DFT results

compound & symmetry & case & method & remark & result & measured \\
\hline
Zr$_{2}$Mn$_{2}$FeAl & Cmcm & - & DFT-r2SCAN & - & shear modulus μ 68 GPa; elastic modulus 159 GPa & - \\
Li$_{2}$TlMgSbSe$_{4}$ & P6$_{3}$mc & - & r2SCAN+rVV10 & - & ρ 5.25 g cm⁻³; energy of cohesion 3.27 eV/atom & - \\
Al$_{2}$SbSe & R3m & - & r2SCAN+D4 & - & ΔE$_{f}$ -0.40 eV/atom & - \\
(10$\bar{1}$0) Mg$_{3}$Zr$_{2}$Bi$_{3}$ surface & P6$_{3}$/mcm & - & r2SCAN+rVV10 & - & surface formation energy 0.46 J/m2 & - \\
Cs8PdI6 & I4/mmm, no. 139 & neutral point defect Vac(I) & r2SCAN+rVV10 & - & M$_{tot}$(with vacancy) − M$_{tot}$(pristine) 1 μB & - \\
CaPtSiO5 & Pbam & - & DFT-r2SCAN & - & ρ 6.53 g cm⁻³; decomposition energy (negative if stable) 102 meV/atom; energy of cohesion 5.51 eV/atom & - \\
Ba$_{3}$VO$_{5}$ & P4/mmm & - & DFT-r2SCAN & - & largest local moment 0.75 μB; magnetisation μ$_{0M}$ 0.00 T; energy of the lowest non-ferromagnetic order relative to the ferromagnetic state -71 meV per magnetic atom & - \\
S$_{4}$O$_{11}$ & P2$_{1}$ & - & derived from HSE06, and from the study of self-trapping (r2SCAN+rVV10, with the carrier's self-interaction removed), with any spin-orbit correction & - & calculated band gap (including any spin-orbit correction) minus the self-trapped hole level depth 1.66 eV & - \\
Ca$_{2}$BN$_{2}$H & Pnma & - & DFT-r2SCAN & - & calculated E$_{gap}$ 3.42 eV & - \\
(205) Na$_{3}$CuSc$_{2}$In$_{2}$S$_{8}$ surface & P2/m & - & r2SCAN+rVV10 & - & ionization potential 4.81 eV & - \\
Ni$_{3}$IrO$_{8}$ & P2/m & - & DFT-r2SCAN & - & magnetic moment per atom 0.18 Bohr magnetons per atom & - \\
Mg5Re2N8 & Pm & - & DFT-r2SCAN & - & ρ 4.88 g cm⁻³; energy of cohesion 4.89 eV/atom & - \\
spinel Ni$_{3}$Se$_{4}$ & - & - & DFT-r2SCAN & - & shear modulus μ 36 GPa; elastic modulus 95 GPa & - \\
Fe2VAl & P4/mmm & temperature: 300 & Boltzmann equation in PET-MAD, on a structure that the potential relaxed and DFT didn't & - & mean phonon thermal conductivity κ$_{ph}$ at 300 K from the Peierls-Boltzmann equation with a learned interatomic potential 52.37 W m-1 K-1; maximum directional lattice thermal conductivity κ$_{lat}$ at T = 300 K (BTE with MLIP force constants) 52.98 W m-1 K-1; lowest principal lattice thermal conductivity (LTC) at 300 K from a phonon BTE calculation with a machine learning potential (MLP) 51.15 W m-1 K-1; lattice thermal conductivity anisotropy ratio κ$_{max}$/κ$_{min}$ at 300 K (BTE, machine-learned potential) 1.04; isotopically pure mean κ$_{L}$ at 300 K (MLIP, BTE) 55.11 W m-1 K-1; average phonon linewidth as a percentage of frequency at 300 K from a BTE calculation with a machine learning potential (MLP) 0.20 % & Fe2VAl (Fm-3m): thermal conductivity 26 W/(m K) (polycrystal, 300 K, less the electrons' part, laser flash and 3-omega) \\
Ba$_{2}$InAsTe$_{2}$ & Pnma & - & r2SCAN+rVV10 & - & ρ 5.59 g cm⁻³; decomposition energy (negative if stable) 110 meV/atom; energy of cohesion 3.95 eV/atom & - \\
AgFeSe$_{2}$ & Ibam & - & DFT-r2SCAN & - & ρ 5.67 g cm⁻³; decomposition energy (negative if stable) -33 meV/atom; energy of cohesion 3.47 eV/atom & - \\
ordered ZrGe$_{0.125}$Si$_{0.875}$ & Pm & - & DFT-r2SCAN & - & average volume per atom 17.8 A^3/atom & - \\
Ba5Ru2O9I2 & R-3m & - & r2SCAN+rVV10 & - & magnetic moment per atom 0.00 Bohr magnetons per atom & - \\
Ti4C2Bi3 & Immm & - & r2SCAN+rVV10 & - & largest local moment 0.37 μB; magnetisation μ$_{0M}$ 0.00 T; absolute DOS spin polarization at E$_{F}$ 0.00 %; energy of the lowest non-ferromagnetic order relative to the ferromagnetic state -21 meV per magnetic atom & - \\
InVO$_{4}$-V & - & - & DFT-HSE06 & - & calculated smallest direct gap 3.04 eV & - \\
WReAlSi$_{3}$ & Amm2 & - & DFT-r2SCAN & - & ΔE$_{f}$ -0.38 eV/atom & - \\
SrCu2O2 & I41/amd & compare: mixture & LDA against the same mixture relaxed again & - & formation energy with respect to competing phases (LDA) 29 meV/atom & - \\
(311) V$_{2}$SiO$_{4}$ surface & Fd$\bar{3}$m & - & r2SCAN+U & may be polar & surface formation energy 1.92 J/m2 & - \\
Y4NiAu3Pb4 & P-43m & - & DFT-r2SCAN & - & magnetic moment per atom 0.00 Bohr magnetons per atom & - \\